Computed values

## Ca3IrC4 (space group C2/m)
HSEsol results
average volume per atom: 15.7 Å³ per atom

## aluminium nitride (space group Fm-3m, no. 225), -1.2% equibiaxial strain in (001)
mBEEF results
average volume per atom: 8.0 Å³ per atom
expt.: unstrained AlN (P63mc): volume = 10.43 Å³/atom (diffraction)

## NaCsSe (space group P-6m2, no. 187)
AM05 results
average volume per atom: 36.5 Å³ per atom
expt.: NaCsSe (P4/nmm): volume = 33.56 Å³/atom (diffraction)

## TlK<sub>2</sub>AsCl<sub>6</sub> (space group R3, no. 146), +1.6% equibiaxial strain in (11-20)
MACE-MPA-0 (machine-learned potential) results
average volume per atom: 33.8 Å³ per atom

## CdNaSb (space group P6<sub>3</sub>/mmc, no. 194)
DFT (r2SCAN) results
average volume per atom: 28.5 Å³ per atom

## ordered VI<sub>0.25</sub>Br<sub>1.75</sub> (space group P3m1, no. 156)
rVV10 results
remark: not the ground state
average volume per atom: 26.7 Å³ per atom

## CaRbAs (space group P4/nmm, no. 129)
optPBE-vdW results
average volume per atom: 35.3 Å³ per atom

## ordered LiIn<sub>0.5</sub>Al<sub>0.5</sub>SeS (space group C2, no. 5)
MACE-MPA-0 (machine-learned potential) results
average volume per atom: 23.4 Å³ per atom

## AuLaO2 (space group P63/mmc)
DFT (r2SCAN) results
average volume per atom: 16.0 Å³ per atom

## CClN (space group Pmmn, no. 59)
rVV10 results
average volume per atom: 19.0 Å³ per atom
expt.: volume = 21.63 Å³/atom (diffraction)

## Sn<sub>8</sub>RhRu<sub>3</sub> (space group P422, no. 89), -1% equibiaxial strain in (100)
DFT (r2SCAN) results
average volume per atom: 19.4 Å³ per atom

## SnIn<sub>2</sub>Rh<sub>2</sub> (space group P-3m1, no. 164)
DFT (PBEsol) results
average volume per atom: 18.8 Å³ per atom

## NiCo<sub>7</sub>Ti<sub>4</sub> (space group P2/m, no. 10), P = 5 GPa
HSE03 results
average volume per atom: 11.5 Å³ per atom

## Al<sub>2</sub>Pd (space group Fm-3m, no. 225)
DFT (r2SCAN) results
average volume per atom: 17.1 Å³ per atom

## MgCaSe<sub>2</sub> (space group P4/mmm, no. 123), -1.5% equibiaxial strain in (100)
DFT (r2SCAN) results
average volume per atom: 23.1 Å³ per atom

## BaSrPt2Ge6 (space group Amm2), -0.5% uniaxial strain along [001]
DFT (PBEsol) results
average volume per atom: 20.6 Å³ per atom